C4H4O4Br2 (C2/c): theory against experiment

Volume: calculated: r²SCAN+rVV10 12.1 Å³/atom; r²SCAN+D4 12.41 Å³/atom | expt.: 13.24 Å³/atom (298 K, diffraction)